First-principles data

spinel MgTi2O4 / PBEsol / volume per atom: 11 Å³ per atom
YCr2B6 (space group Immm), no spin / r2SCAN / volume per atom: 9 Å³ per atom
Ca3Au2Ge3 (space group Cmcm, no. 63) / r2SCAN / volume per atom: 22 Å³ per atom
KV3O7 (space group Pmmn, no. 59) / r2SCAN+U / volume per atom: 15 Å³ per atom
iron monoxide (FeO) (space group I4/mmm, no. 139) / r2SCAN+U / volume per atom: 10 Å³ per atom; vs experiment: FeO (R-3m): volume = 10.07 Å³/atom (8 K, diffraction)
perovskite CaCrO3 / HSE06 / volume per atom: 10 Å³ per atom
BeAl2SiN4 (space group Pc, no. 7) / r2SCAN / volume per atom: 9 Å³ per atom
BiSe2 (space group C2/m) / rev-vdW-DF2 / volume per atom: 28 Å³ per atom
Na2MgCl4 (space group Pbam, no. 55) / r2SCAN+rVV10 / volume per atom: 22 Å³ per atom
zinc-blende cadmium monosulfide (space group F-43m, no. 216), non-spin-polarized / r2SCAN / volume per atom: 25 Å³ per atom; vs experiment: CdS (F-43m): volume = 24.81 Å³/atom (diffraction)
SrB2S4 (space group P21/c, no. 14) / r2SCAN / volume per atom: 19 Å³ per atom; vs experiment: volume = 18.67 Å³/atom (diffraction)
orthorhombic lithium magnesium nitride / r2SCAN / volume per atom: 10 Å³ per atom
Li2PdP2O7 (space group Imma, no. 74) / HSE06 / volume per atom: 13 Å³ per atom; vs experiment: volume = 11.42 Å³/atom (diffraction)
Ti2Co3Sn2 (space group R3m, no. 160) / r2SCAN / volume per atom: 15 Å³ per atom
Ba5Y8Mn4O21 (space group I4/m, no. 87) / r2SCAN / volume per atom: 14 Å³ per atom
Y5Mo2O12 (space group C2, no. 5) / r2SCAN+U / volume per atom: 13 Å³ per atom; vs experiment: Y5Mo2O12 (C2/m): volume = 13.10 Å³/atom (diffraction)
Y3GaO (space group Cmcm, no. 63) / r2SCAN / volume per atom: 21 Å³ per atom
Rb2Ba6Sb5HO (space group I4/mcm, no. 140) / r2SCAN / volume per atom: 37 Å³ per atom
La5Sb4S (space group R-3m) / r2SCAN / volume per atom: 33 Å³ per atom
MnGa4 (space group Pnnm) / r2SCAN / volume per atom: 18 Å³ per atom
LuGaO3 (space group P63cm, no. 185) / r2SCAN0 / volume per atom: 12 Å³ per atom
Er2Tc3Os (space group P63/mmc) / r2SCAN / volume per atom: 18 Å³ per atom
Ag3SbSe2S2 (space group C2, no. 5) / r2SCAN+rVV10 / volume per atom: 24 Å³ per atom
PrTiN2 (space group R-3m, no. 166) / r2SCAN / volume per atom: 13 Å³ per atom
magnesium aluminium oxide spinel / r2SCAN / volume per atom: 9 Å³ per atom; vs experiment: volume = 9.42 Å³/atom (diffraction)
Ba3S4I2 (space group C2/c) / r2SCAN+rVV10 / volume per atom: 33 Å³ per atom
CaLa2GeO6 (space group R-3, no. 148) / r2SCAN+rVV10 / volume per atom: 13 Å³ per atom
Cd2Zn2TeS3 (space group C2, no. 5) / r2SCAN+rVV10 / volume per atom: 24 Å³ per atom
XA-type Fe2CoSi / PBEsol / volume per atom: 11 Å³ per atom
NdRhIn2 (space group Cmcm, no. 63) / r2SCAN / volume per atom: 23 Å³ per atom
TiSnO4 (space group Cmmm, no. 65) / r2SCAN / volume per atom: 11 Å³ per atom
wurtz-kesterite CZSiS / r2SCAN / volume per atom: 18 Å³ per atom; vs experiment: Cu2ZnSiS4 (Pmn21): volume = 18.26 Å³/atom (296 K, diffraction)